Calculated properties

* beta-Ga₂O₃ (C2/m, monoclinic), using the r²SCAN-relaxed structure: HSE06 (remark: on the structure from r²SCAN) electronic permittivity 3.59 [expt.: electronic permittivity = 3.61]
* rock salt RbCl (Fm3̄m, cubic): revPBE+D3 electronic permittivity 2.26 [expt.: electronic permittivity = 2.18 (298 K)]
* rock salt AgBr (Fm3̄m, cubic): PBE electronic permittivity 5.92 [expt.: electronic permittivity = 4.65 (optical dielectric constant)]
* wurtzite CdS (P63mc), on the r2SCAN+rVV10 structure: r2SCAN with spin-orbit coupling, by independent particles and with the shift to HSE06's gap electronic permittivity 5.19 [expt.: electronic permittivity = 5.32]
* orthorhombic Ba₂TiGe₂O₈ (Cmm2, orthorhombic): r2SCAN+D3 electronic permittivity 3.30
* tetragonal Ba₉SrTi₁₀O₃₀ (P4, tetragonal): PBE electronic permittivity 5.82
* rutile MnF2 (P42/mnm): revPBE electronic permittivity 2.71 [expt.: electronic permittivity = 2.25 (rutile, single crystal, along c, infrared reflectivity)]
* 1T-ZrS2 (P-3m1): PBE+D3 electronic permittivity 10.1 [expt.: electronic permittivity = 9.23 (CdI2 type, in the basal plane, 298 K, infrared reflectance)]
* ilmenite-type NiTiO₃: BLYP electronic permittivity 7.95
* SmScO3 (Pnma): PBEsol electronic permittivity 4.89
* orthorhombic CaNb₂O₆ (Pbcn, orthorhombic): BLYP electronic permittivity 4.55
* zinc blende InSb (F4̄3m, cubic): HSE06+D3 electronic permittivity 13.1 [expt.: electronic permittivity = 15.6 (cubic)]